{"formula": "Pd3Au6Sn", "sg": "Cmmm", "xc": "r2SCAN+rVV10", "shear modulus [GPa]": 38, "Young's modulus [GPa]": 105}
{"formula": "YTh₂C₆", "sg": "C2/c", "xc": "DFT-PBEsol", "shear modulus [GPa]": 51, "Young's modulus [GPa]": 133}
{"formula": "TaO(PO₄)", "sg": "Pnma", "xc": "DFT-r2SCAN", "shear modulus [GPa]": 52, "Young's modulus [GPa]": 127}
{"formula": "Rh₃PdIn₄", "sg": "I4/mmm", "xc": "DFT-r2SCAN", "shear modulus [GPa]": 55, "Young's modulus [GPa]": 149}
{"formula": "Ni₃In₂Sn", "sg": "P6̄m2", "xc": "DFT-r2SCAN", "shear modulus [GPa]": 57, "Young's modulus [GPa]": 149}
{"formula": "CuTcO₄", "sg": "P6₃mc", "xc": "r2SCAN+U+rVV10", "shear modulus [GPa]": 13, "Young's modulus [GPa]": 36}
{"formula": "Y₃Ga₃V₂O₁₂", "sg": "Ia3̄d", "xc": "DFT-r2SCAN", "shear modulus [GPa]": 81, "Young's modulus [GPa]": 211}
{"formula": "Y₁₀Pt₅Sb", "sg": "P4/nbm", "xc": "DFT-r2SCAN", "shear modulus [GPa]": 17, "Young's modulus [GPa]": 47}
{"formula": "Hf₁₁Au₆N₆", "sg": "Pmmn", "xc": "DFT-r2SCAN", "shear modulus [GPa]": 90, "Young's modulus [GPa]": 234}
{"formula": "Mg9In14GeS32", "sg": "Cmm2", "xc": "DFT-r2SCAN", "shear modulus [GPa]": 27, "Young's modulus [GPa]": 72}
{"formula": "PdZr₂Te₄", "sg": "C2/m", "xc": "DFT-r2SCAN", "shear modulus [GPa]": 28, "Young's modulus [GPa]": 72}
{"formula": "Ca₃MgTe₄", "sg": "Pm3̄m", "xc": "DFT-r2SCAN", "shear modulus [GPa]": 27, "Young's modulus [GPa]": 67}
{"formula": "Cs2Sc4O7", "sg": "C2/m", "xc": "r2SCAN+rVV10", "shear modulus [GPa]": 36, "Young's modulus [GPa]": 95}
{"formula": "Ir₂Ga₂Ge", "sg": "Pbcn", "xc": "DFT-r2SCAN", "shear modulus [GPa]": 85, "Young's modulus [GPa]": 220}
{"formula": "SmRh₂Ge₂", "sg": "I4/mmm", "xc": "DFT-r2SCAN", "shear modulus [GPa]": 73, "Young's modulus [GPa]": 188}
{"formula": "AlGeTe", "sg": "P3m1", "xc": "r2SCAN+rVV10", "shear modulus [GPa]": 24, "Young's modulus [GPa]": 60}
{"formula": "Rb₂Ba₂₂Si₈O₃₉", "sg": "P4/m", "xc": "DFT-r2SCAN", "shear modulus [GPa]": 33, "Young's modulus [GPa]": 87}
{"formula": "GaRh₂O₆", "sg": "P4₂/mnm", "xc": "DFT-r2SCAN", "shear modulus [GPa]": 103, "Young's modulus [GPa]": 270}
{"formula": "PdSnS", "sg": "Pca2₁", "xc": "r2SCAN+rVV10", "shear modulus [GPa]": 52, "Young's modulus [GPa]": 135}
{"formula": "Ag3Po", "sg": "Pmmn", "xc": "DFT-r2SCAN", "shear modulus [GPa]": 14, "Young's modulus [GPa]": 38}
{"formula": "CuMn₂AlO₆", "sg": "Ibca", "xc": "r2SCAN+U", "shear modulus [GPa]": 91, "Young's modulus [GPa]": 237}
{"formula": "MnTe2", "sg": "P-3m1", "xc": "r2SCAN+U", "shear modulus [GPa]": 9, "Young's modulus [GPa]": 24}
{"formula": "LiGaAlSbO₆", "sg": "Pna2₁", "xc": "DFT-r2SCAN", "shear modulus [GPa]": 69, "Young's modulus [GPa]": 178}
{"formula": "YVRu₂", "sg": "Fm3̄m", "xc": "DFT-r2SCAN", "shear modulus [GPa]": 54, "Young's modulus [GPa]": 146}
{"formula": "CrSiTe₃", "sg": "R3̄", "xc": "r2SCAN+rVV10", "shear modulus [GPa]": 19, "Young's modulus [GPa]": 48}
{"formula": "WMn₂B₄", "sg": "Immm", "xc": "DFT-r2SCAN", "shear modulus [GPa]": 210, "Young's modulus [GPa]": 503}
{"formula": "CaIn₂S₄", "sg": "Fddd", "xc": "r2SCAN+rVV10", "shear modulus [GPa]": 19, "Young's modulus [GPa]": 51}
{"formula": "HfZr₂Ru₂Pd₂", "sg": "I4/mmm", "xc": "DFT-r2SCAN", "shear modulus [GPa]": 73, "Young's modulus [GPa]": 194}
{"formula": "Pb₂Ta₂O₇", "sg": "Ima2", "xc": "r2SCAN+rVV10", "shear modulus [GPa]": 76, "Young's modulus [GPa]": 193}
{"formula": "Ca3LaO4", "sg": "Pm-3m", "xc": "DFT-r2SCAN", "shear modulus [GPa]": 73, "Young's modulus [GPa]": 183}
{"formula": "Cu₂O", "sg": "Pn3̄m", "xc": "r2SCAN+U", "shear modulus [GPa]": 5, "Young's modulus [GPa]": 15, "lab value": "shear modulus 10.3 GPa (Cu2O type, 293 K, Hill average from single-crystal elastic constants, ultrasonic pulse), Young's modulus 30.12 GPa"}
{"formula": "Li₂ZnMo₂O₈", "sg": "R3", "xc": "r2SCAN+U", "shear modulus [GPa]": 13, "Young's modulus [GPa]": 32}